1. InGeSbO6 [P312]: r2SCAN+rVV10 enthalpy of formation -1.81 eV per atom
2. YCu2P2 [P-3m1, #164]: DFT (r2SCAN) enthalpy of formation -0.84 eV per atom
3. CsBa4Au5 [Cmcm, #63]: DFT-PBE enthalpy of formation -0.66 eV per atom
4. Eu3O4Br [P4/mmm, #123]: DFT (r2SCAN) enthalpy of formation -2.90 eV per atom [experiment: Eu3O4Br (Cmcm): formation enthalpy = -2500 kJ/mol (give or take 0.028, at 298 K, from vapour pressures by Knudsen effusion)]
5. Y3Te2Se2 [R-3m, #166]: optB86b-vdW enthalpy of formation -1.60 eV per atom
6. diaspore (AlO(OH)) [Pnma]: r2SCAN+rVV10 enthalpy of formation -2.55 eV per atom [experiment: formation enthalpy = -1000 kJ/mol (α, orthorhombic, 298.15 K)]
7. Gd3Pt [Pnma, #62]: DFT (r2SCAN) enthalpy of formation -0.69 eV per atom
8. BaZnBr4 [P212121, #19]: r2SCAN+rVV10 enthalpy of formation -1.77 eV per atom